CuRbTe (P6₃/mmc, #194) by r2SCAN+rVV10 → ρ 5.07 g/cm^3, energy relative to competing phases 11 meV/atom, cohesive energy Ec 3.17 eV/atom
Cl₆Cs₂LiSc (Fm3̄m, #225) by r2SCAN+rVV10 → minimum optical phonon frequency at q = 0 60 1/cm, maximum phonon frequency ω_max at Γ (with NAC) 342 1/cm, average frequency of the IR-active modes 131 1/cm
potassium metasilicate (Cmcm, #63) by DFT (r2SCAN) (remark: without LO-TO splitting) → maximum zone-center phonon frequency (no LO-TO splitting) 1021 1/cm
LuTaO4 (P21) by DFT (r2SCAN) → average volume per atom 11.6 Å³/atom [experiment: LuTaO4 (P2/c): volume = 11.92 Å³/atom (diffraction)]
BiO₃Sb (F4̄3m, #216) by DFT (r2SCAN) → electronic part of the relative permittivity (εel) 4.79
defect stannite zinc indium selenide (I4̄2m, #121) by r2SCAN+rVV10 → average volume per atom 26.9 Å³/atom [experiment: ZnIn2Se4 (I-4): volume = 26.60 Å³/atom (diffraction)]
CuLaOP (P4/nmm, #129) by DFT (r2SCAN) → average volume per atom 17.1 Å³/atom
B2 PtSc by DFT (r2SCAN) → energy width ΔE of the transparent range above the lowest plasmon resonance 0.00 eV, bandwidth of hyperbolic dispersion 0.00 eV, chroma √(a*² + b*²) 50, lightness L* 79, a* (redness/greenness) -7, b* (yellowness/blueness) 49
BiNaSe₂ (R3̄m, #166) by r2SCAN+rVV10 → net magnetic moment μ 0.00 μB per atom
AgCdAl8 (R3m) by anisotropic Eliashberg theory in r2SCAN → Tc within anisotropic Migdal-Eliashberg theory at the r2SCAN level 0.3 K
As2S3 (P21) by r2SCAN+rVV10 → energy relative to competing phases 11 meV/atom
AgCu₄Lu (F4̄3m, #216) by DFT (r2SCAN) → average volume per atom 14.4 Å³/atom